DFT results

Task: estimate the DFT-HSE06 result for CrBaF6 (R-3m, No. 166).
Answer: atomic volume 14.2 Å^3/atom
Experiment gives it a volume of 13.83 Å³/atom (diffraction).

Q: What does DFT-r2SCAN give for LuTa4Re3Os2 (R-3m)?
A: The compression modulus is 270 GPa.

Task: estimate the r²SCAN+rVV10 result for a (100) slab of CdHAsTeO6 (P2_1, No. 4).
Answer: surface energy γ 0.53 J/m^2

Task: estimate the r²SCAN+rVV10 result for Al2MgSb2Te (Imm2, No. 44).
Answer: shear modulus μ 23 GPa and E 60 GPa

Task: estimate the DFT-r2SCAN result for wurtzite CdO (P63mc).
Answer: shear modulus μ 15 GPa and E 44 GPa

Task: estimate the DFT-r2SCAN result for Co2FeTi (P4/mmm, No. 123).
Answer: mass per unit volume 7.42 g/cm³, formation energy ΔE_cp relative to the most competing phases 15 meV atom⁻¹, cohesive energy E_c 5.00 eV/atom and density of states at the Fermi level 0.35 per eV per atom

Q: What does DFT-HSE06 give for Al2Te2Se (Cc)?
A: The calculated E_g is 2.87 eV.

Task: estimate the DFT-r2SCAN result for a (0001) slab of Ni3Co (R-3m, No. 166).
Answer: surface energy γ 1.94 J/m^2

Task: estimate the a hydrogen-like model (on r²SCAN's band mass) result for H in an interstitial position (H_i) in changchengite (IrBiS) (remark: a hydrogen-like estimate).
Answer: donor CTL below the CB minimum 0.01 eV and depth of the deepest CTL from the closest band edge 0.01 eV

Q: What does r²SCAN+rVV10 give for BiRh2Sb (Pmn2_1, No. 31)?
A: The heat of formation is -0.36 eV/atom.

Task: estimate the DFT-r2SCAN result for InNaGe2N4 (Pc, No. 7).
Answer: mass per unit volume 5.46 g/cm³, formation energy ΔE_cp relative to the most competing phases 17 meV atom⁻¹ and cohesive energy E_c 4.06 eV/atom

Task: estimate the DFT-r2SCAN result for a neutral vacancy on the Cu sublattice (VCu) in Ta2MnCu3Rb6Se4S8 (Fddd, No. 70).
Answer: total magnetic moment difference (cell with one vacancy minus perfect cell) -1 Bohr magnetons

Task: estimate the DFT-HSE06 result for AlCuSiTe4 (Pc, No. 7) (carriers: holes).
Answer: m_h* in the lightest direction (HSE06) 0.21 m_0, HSE06 hole effective mass along the heaviest direction 0.80 m_0, assured HSE06 hole DOS effective mass 0.43 m_0, hole Fermi surface complexity factor (HSE06) 1.1, assured hole Fermi surface complexity factor (HSE06) 1.1 and minimum same-k energy spacing between the topmost valence band and the next near the valence band maximum in HSE06 0.25 eV

Q: What does G₀W₀@r²SCAN (with r²SCAN's spin-orbit coupling added) give for Bi5As11O23 (P1, No. 1)?
A: The calculated lowest direct G₀W₀ quasiparticle gap including SOC is 3.68 eV and the calculated G₀W₀+SOC gap difference E_g(direct) − E_g(fundamental) is 0.07 eV.

Q: What does a learned potential, on a structure that the potential relaxed and DFT didn't give for Sr3PdSnO6 (C2/c)?
A: The V_MLIP (MLIP-relaxed geometry, not DFT-relaxed) is 14.51 Å^3/atom, the ΔE_f with both energy and relaxation from an ML potential instead of DFT is -2.436 eV/atom and the ML-potential decomposition energy (negative if stable, structure relaxed by the potential and not by DFT) is 34 meV atom⁻¹.

Task: estimate the r²SCAN+rVV10 result for ThY2KSb2Te2 (R-3m, No. 166).
Answer: surface energy weighted by Wulff facet area fractions 0.57 J/m^2, particle flatness (Wulff model) 1.29, elongation of the Wulff shape 1, sphericity Ψ of the equilibrium particle shape 0.84 and nanoparticle formation energy (size 5 nm) -1.278 eV/atom

Q: What does DFT-PBEsol give for Hf3Sc2 (Cmcm, No. 63)?
A: The mass per unit volume is 9.35 g/cm³, the formation energy ΔE_cp relative to the most competing phases is 1 meV atom⁻¹ and the density of states at the Fermi level is 1.01 per eV per atom.

Task: estimate the HSEsol result for Zn15Mg16LiTe31F (Cm, No. 8).
Answer: magnetic moment 0.00 μ_B/atom

Q: What does DFT-r2SCAN give for a (10-11) slab of Ni4SrB (P6/mmm, No. 191) (treated as non-magnetic)?
A: The surface energy γ is 1.59 J/m^2.

Q: What does DFT-r2SCAN give for Tc4ScAs2 (P4_2/mnm, No. 136)?
A: The magnetic moment is 0.00 μ_B/atom.

Q: What does an optimally tuned hybrid (PBE-based) give for behierite (tantalum borate)?
A: The tuned fraction of short-range exact exchange is 27.0 % and the second central moment of the Wannier function used in the tuning procedure is 0.98 Å².

Q: What does DFT-r2SCAN give for MnCo4Mg2YCa6Li2Si8O32 (P1, No. 1)?
A: The formation energy ΔE_cp relative to the most competing phases is 45 meV atom⁻¹.

Q: What does DFT-PBEsol give for KSbS2 (P2/c, No. 13)?
A: The donor level depth E_C − E_D (hydrogenic model) is 7.4 meV, the a_B* of a hydrogen-like donor is 31.8 angstrom and the static permittivity ε_s in the screened Coulomb potential of a point charge is 33.2.

Task: estimate the DFT-PBEsol result for ordered Hg0.8Cd0.2Te (P2_1, No. 4).
Answer: heat of formation -0.16 eV/atom

Q: What does DFT-r2SCAN give for Pd4SrB (P6/mmm, No. 191)?
A: The mass per unit volume is 8.71 g/cm³, the formation energy ΔE_cp relative to the most competing phases is 7 meV atom⁻¹, the cohesive energy E_c is 4.61 eV/atom and the density of states at the Fermi level is 0.30 per eV per atom.

Q: What does r²SCAN+rVV10 give for AlGaCaTe4 (I-4, No. 82)?
A: The heat of formation is -0.80 eV/atom.

Task: estimate the DFT-r2SCAN result for V2LaSr5O7N3 (P-1, No. 2).
Answer: shear modulus μ 50 GPa and E 122 GPa

Task: estimate the DFT-HSE06 result for CuY15Ba32O48F16 (Cm, No. 8).
Answer: calculated E_g 1.98 eV

Q: What does DFT-PBEsol give for Mo3Ta2Mg2N8 (Cmc2_1, No. 36)?
A: The heat of formation is -1.05 eV/atom.

Q: What does DFT-r2SCAN give for a (101) slab of Ga2CuLiO4 (Pc, No. 7)?
A: The surface energy γ is 1.15 J/m^2.

Task: estimate the DFT-r2SCAN result for Ti5C4N (I4/m, No. 87).
Answer: compression modulus 272 GPa

Q: What does DFT-r2SCAN give for HfPbS3 (R3c, No. 161)?
A: The mass per unit volume is 6.68 g/cm³ and the cohesive energy E_c is 4.90 eV/atom.
Experimentally, HfPbS3 (orthorhombic, Pnma) has a density of 6.84 g/cm³ (X-ray density).